formula & symmetry & method & remark & result & observed \\
\hline
tetragonal Cd2GeTe4 & I-4 & r2SCAN+rVV10 & - & lattice contribution to the thermal conductivity along a at 300 K (Boltzmann transport, r2SCAN functional) 3.15 W/(m K); lattice contribution to the thermal conductivity along b at 300 K (Boltzmann transport, r2SCAN meta-GGA) 3.15 W/(m K); lattice thermal conductivity κL in the c direction at 300 K from the phonon BTE with the r2SCAN functional 1.73 W/(m K); phonon MFP at 50% of cumulative κL at 300 K from the Boltzmann transport equation with r2SCAN 45.7 nm; isotropic average of the lattice thermal conductivity tensor at 300 K without isotopic disorder (phonon Boltzmann equation, r2SCAN meta-GGA) 2.73 W/(m K); r2SCAN BTE 4ph share of heat-carrying phonon scattering at T = 300 K 12.0 % & - \\
Cs2Mg3Te4 & Ibam & r2SCAN+rVV10 & - & lattice contribution to the thermal conductivity along a at 300 K (Boltzmann transport, r2SCAN functional) 0.91 W/(m K); lattice contribution to the thermal conductivity along b at 300 K (Boltzmann transport, r2SCAN meta-GGA) 0.84 W/(m K); lattice thermal conductivity κL in the c direction at 300 K from the phonon BTE with the r2SCAN functional 0.64 W/(m K); phonon MFP at 50% of cumulative κL at 300 K from the Boltzmann transport equation with r2SCAN 11.6 nm; isotropic average of the lattice thermal conductivity tensor at 300 K without isotopic disorder (phonon Boltzmann equation, r2SCAN meta-GGA) 0.81 W/(m K); r2SCAN BTE 4ph share of heat-carrying phonon scattering at T = 300 K 15.7 % & - \\
chalcopyrite zinc tin arsenide & I-42d & r2SCAN+rVV10 & - & lattice contribution to the thermal conductivity along a at 300 K (Boltzmann transport, r2SCAN functional) 17.77 W/(m K); lattice contribution to the thermal conductivity along b at 300 K (Boltzmann transport, r2SCAN meta-GGA) 17.77 W/(m K); lattice thermal conductivity κL in the c direction at 300 K from the phonon BTE with the r2SCAN functional 18.69 W/(m K); phonon MFP at 50% of cumulative κL at 300 K from the Boltzmann transport equation with r2SCAN 247.5 nm; isotropic average of the lattice thermal conductivity tensor at 300 K without isotopic disorder (phonon Boltzmann equation, r2SCAN meta-GGA) 18.57 W/(m K); r2SCAN BTE 4ph share of heat-carrying phonon scattering at T = 300 K 11.6 % & thermal conductivity 5.6 W/(m K) (polycrystal, 300 K, flash thermal diffusivity), thermal conductivity 15 W/(m K) (chalcopyrite, 300 K) \\
rhombohedral Ca4RuO6 & R-3c & DFT-r2SCAN & without scattering by spins & lattice contribution to the thermal conductivity along a at 300 K (Boltzmann transport, r2SCAN functional) 4.09 W/(m K); lattice contribution to the thermal conductivity along b at 300 K (Boltzmann transport, r2SCAN meta-GGA) 4.09 W/(m K); lattice thermal conductivity κL in the c direction at 300 K from the phonon BTE with the r2SCAN functional 6.96 W/(m K); isotropic average of the lattice thermal conductivity tensor at 300 K without isotopic disorder (phonon Boltzmann equation, r2SCAN meta-GGA) 5.08 W/(m K); LTC in the direction of easiest heat flow at 300 K from the phonon Boltzmann equation at the r2SCAN level 6.96 W/(m K) & - \\
BiIrSe & P213 & r2SCAN+rVV10 & - & lattice contribution to the thermal conductivity along a at 300 K (Boltzmann transport, r2SCAN functional) 13.93 W/(m K); lattice contribution to the thermal conductivity along b at 300 K (Boltzmann transport, r2SCAN meta-GGA) 13.93 W/(m K); lattice thermal conductivity κL in the c direction at 300 K from the phonon BTE with the r2SCAN functional 13.93 W/(m K); phonon MFP at 50% of cumulative κL at 300 K from the Boltzmann transport equation with r2SCAN 129.8 nm; isotropic average of the lattice thermal conductivity tensor at 300 K without isotopic disorder (phonon Boltzmann equation, r2SCAN meta-GGA) 14.03 W/(m K); r2SCAN BTE 4ph share of heat-carrying phonon scattering at T = 300 K 2.7 % & - \\
α-magnesium pyrovanadate & P2_1/c & DFT-r2SCAN & - & lattice contribution to the thermal conductivity along a at 300 K (Boltzmann transport, r2SCAN functional) 6.60 W/(m K); lattice contribution to the thermal conductivity along b at 300 K (Boltzmann transport, r2SCAN meta-GGA) 7.37 W/(m K); lattice thermal conductivity κL in the c direction at 300 K from the phonon BTE with the r2SCAN functional 6.59 W/(m K); phonon MFP at 50% of cumulative κL at 300 K from the Boltzmann transport equation with r2SCAN 53.1 nm; isotropic average of the lattice thermal conductivity tensor at 300 K without isotopic disorder (phonon Boltzmann equation, r2SCAN meta-GGA) 6.95 W/(m K); r2SCAN BTE 4ph share of heat-carrying phonon scattering at T = 300 K 3.9 % & - \\
double perovskite calcium orthotellurate & - & DFT-r2SCAN & - & lattice contribution to the thermal conductivity along a at 300 K (Boltzmann transport, r2SCAN functional) 3.22 W/(m K); lattice contribution to the thermal conductivity along b at 300 K (Boltzmann transport, r2SCAN meta-GGA) 3.43 W/(m K); lattice thermal conductivity κL in the c direction at 300 K from the phonon BTE with the r2SCAN functional 3.23 W/(m K); phonon MFP at 50% of cumulative κL at 300 K from the Boltzmann transport equation with r2SCAN 27.2 nm; isotropic average of the lattice thermal conductivity tensor at 300 K without isotopic disorder (phonon Boltzmann equation, r2SCAN meta-GGA) 3.36 W/(m K); r2SCAN BTE 4ph share of heat-carrying phonon scattering at T = 300 K 15.2 % & - \\
monoclinic SiSeS & P2_1/c & r2SCAN+D4 & - & lattice contribution to the thermal conductivity along a at 300 K (Boltzmann transport, r2SCAN functional) 1.17 W/(m K); lattice contribution to the thermal conductivity along b at 300 K (Boltzmann transport, r2SCAN meta-GGA) 2.96 W/(m K); lattice thermal conductivity κL in the c direction at 300 K from the phonon BTE with the r2SCAN functional 5.98 W/(m K); r2SCAN BTE 4ph share of heat-carrying phonon scattering at T = 300 K 14.6 %; phonon MFP at 50% of cumulative κL at 300 K from the Boltzmann transport equation with r2SCAN 21.2 nm; isotropic average of the lattice thermal conductivity tensor at 300 K without isotopic disorder (phonon Boltzmann equation, r2SCAN meta-GGA) 3.32 W/(m K) & - \\
orthorhombic Mg2PN3 & Cmc2_1 & DFT-r2SCAN & - & lattice contribution to the thermal conductivity along a at 300 K (Boltzmann transport, r2SCAN functional) 22.40 W/(m K); lattice contribution to the thermal conductivity along b at 300 K (Boltzmann transport, r2SCAN meta-GGA) 29.08 W/(m K); lattice thermal conductivity κL in the c direction at 300 K from the phonon BTE with the r2SCAN functional 31.98 W/(m K); phonon MFP at 50% of cumulative κL at 300 K from the Boltzmann transport equation with r2SCAN 108.8 nm; isotropic average of the lattice thermal conductivity tensor at 300 K without isotopic disorder (phonon Boltzmann equation, r2SCAN meta-GGA) 28.52 W/(m K); r2SCAN BTE 4ph share of heat-carrying phonon scattering at T = 300 K 5.8 % & - \\
Cd6PdO8 & Fm-3m & DFT-r2SCAN & - & lattice contribution to the thermal conductivity along a at 300 K (Boltzmann transport, r2SCAN functional) 5.64 W/(m K); lattice contribution to the thermal conductivity along b at 300 K (Boltzmann transport, r2SCAN meta-GGA) 5.64 W/(m K); lattice thermal conductivity κL in the c direction at 300 K from the phonon BTE with the r2SCAN functional 5.64 W/(m K); phonon MFP at 50% of cumulative κL at 300 K from the Boltzmann transport equation with r2SCAN 82.1 nm; isotropic average of the lattice thermal conductivity tensor at 300 K without isotopic disorder (phonon Boltzmann equation, r2SCAN meta-GGA) 5.69 W/(m K); r2SCAN BTE 4ph share of heat-carrying phonon scattering at T = 300 K 9.0 % & - \\
Ga2SiTe & I-42d & DFT-r2SCAN & - & lattice contribution to the thermal conductivity along a at 300 K (Boltzmann transport, r2SCAN functional) 12.26 W/(m K); lattice contribution to the thermal conductivity along b at 300 K (Boltzmann transport, r2SCAN meta-GGA) 12.26 W/(m K); lattice thermal conductivity κL in the c direction at 300 K from the phonon BTE with the r2SCAN functional 10.92 W/(m K); phonon MFP at 50% of cumulative κL at 300 K from the Boltzmann transport equation with r2SCAN 156.7 nm; isotropic average of the lattice thermal conductivity tensor at 300 K without isotopic disorder (phonon Boltzmann equation, r2SCAN meta-GGA) 12.20 W/(m K); r2SCAN BTE 4ph share of heat-carrying phonon scattering at T = 300 K 9.4 % & - \\
tetragonal AgPd3S4 & P4_2/m & r2SCAN+rVV10 & without scattering by electrons; metallic, and in good metals electrons carry most of the heat; the lattice part leaves out scattering by electrons, so may be too high & lattice contribution to the thermal conductivity along a at 300 K (Boltzmann transport, r2SCAN functional) 10.95 W/(m K); lattice contribution to the thermal conductivity along b at 300 K (Boltzmann transport, r2SCAN meta-GGA) 10.95 W/(m K); lattice thermal conductivity κL in the c direction at 300 K from the phonon BTE with the r2SCAN functional 10.33 W/(m K); isotropic average of the lattice thermal conductivity tensor at 300 K without isotopic disorder (phonon Boltzmann equation, r2SCAN meta-GGA) 11.14 W/(m K); LTC in the direction of easiest heat flow at 300 K from the phonon Boltzmann equation at the r2SCAN level 10.95 W/(m K) & - \\